Simulation summary

Calculations on Ba2Sb4Sn2Sr (space group C2/m) with r2SCAN+rVV10 yield a theoretical band-gap energy of 0.00 eV.

Calculations on ordered Sn0.375Si0.625 (space group Pm) with HSE06 yield a theoretical largest gap near E_F of 0.755 eV and a theoretical E_gap (HOMO-LUMO) of 0.755 eV.

Calculations on the (110) surface of CuInMgTi (space group P4mm) (slab thickness = 10.7 Å) with r2SCAN+rVV10 yield a γ_surf of 1.38 J/m2.

With LDA, we obtain for IrMoRhW (space group Pmmm) a DOS within ~0.4 eV of E_F of 0.585 states/eV per atom.

With rigid-ion Morse (force field), we obtain for TiSn3O8 (space group Immm) an energy of mixing ΔE_mix (reference states: SnO2 and TiO2, both in space group P42/mnm) of 6.825 meV per atom.

With r²SCAN, we obtain for Mn substituting for Si (site 2 of 3) in Nb5Si3 (space group Fmmm) (1 in 12) a substitution energy E_sub of 2.60 eV.

Calculations on a neutral niobium antisite on the magnesium site in Ir3MgNb2 (space group P4/mmm) (24-atom supercell, elemental reference states) with LDA (remark: doubtful: it includes the strain energy of another functional's geometry) yield a formation energy E_f of -0.16 eV.

With vdW-DF2, we obtain for the (110) surface of InZnZr2 (space group Pmmm) (slab thickness = 5.0 Å) a work function Φ of 4.63 eV.

Calculations on VGe2 (space group P6222) with PBEsol yield a K_0 of 150 GPa.

Calculations on Mg5Rh6Cu (space group Immm) with HSE06 yield a DOS within ~0.4 eV of E_F of 0.464 states/eV per atom.

With HSE06, we obtain for Br3HfK (space group P63/mmc) (remark: doubtful: it includes the strain energy of another functional's geometry) an enthalpy of formation of -1.36 eV/atom.

Calculations on the (100) surface of AgF6FeK (space group C2) (slab thickness = 5.9 Å) with HSE12 yield a total magnetic moment per atom of 0.44 μB/atom.

With PBEsol, we obtain for AlAu (space group Pnma) a DOS within ~0.4 eV of E_F of 0.248 states/eV per atom.

With M06-SX, we obtain for OsRuSiTi (space group F-43m) a theoretical band-gap energy of 1.05 eV.

With r2SCAN+SOC, we obtain for indium-site mercury in Cu3Ge4InSr2 (space group P-4m2) (1 in every 4 substituted) (remark: doubtful: it includes the strain energy of another functional's geometry) a substitution energy E_sub of 0.32 eV.

Calculations on a neutral magnesium interstitial in Ir4Mg8Sr (space group I4/mmm) (52-atom supercell, elemental reference states) with HSE06 (remark: doubtful: it includes the strain energy of another functional's geometry) yield a formation energy E_f of 2.11 eV.

With r²SCAN, we obtain for a neutral oxygen vacancy defect (site 1 of 3) in BaGa4O8Sr (space group Imm2) (28-atom supercell, elemental reference states) a formation energy E_f of 4.25 eV.

With HSE06, we obtain for the (010) surface of Bi3Se3Te (space group P21/m) (slab thickness = 6.1 Å) a DOS within ~0.2 eV of E_F of 0.216 states/eV per atom.

Calculations on the (100) surface of Zn2TaN3 (space group Cmc21) (14.6 Å film) with HSE06 yield a theoretical band-gap energy of 3.45 eV. Experiment gives Zn2TaN3 (alloy, P63mc) a band gap of 2.4 eV (film, UV-Vis absorption).

With HISS+SOC, we obtain for the (001) surface of BiAlO3 (space group Pcca) (19.6 Å film) a theoretical min. direct gap of 3.322 eV.

With HISS+SOC, we obtain for a (10-10) film of MgLaPd2Ge2 (about 8 Å thick (on the ordered crystal's own axes), with Ni for the outermost Pd) a DOS within ~0.2 eV of E_F of 0.400 states/eV per atom.

Calculations on a neutral O interstitial in HfGe (space group Fm-3m) (32-atom cell) with LDA yield a DOS within ~0.4 eV of E_F of 0.286 states/eV per atom.

With PBEsol, we obtain for GeTaV (space group Pnma) a volume per atom of 14.9 Å^3/atom.

Calculations on a neutral O vacancy (4-fold site) in Bi2InFeO6 (space group R3) (30-atom cell) with LAK yield a total magnetic moment per cell of 15 μB and a highest spin magnetic moment among all atomic sites of 4.124 μB.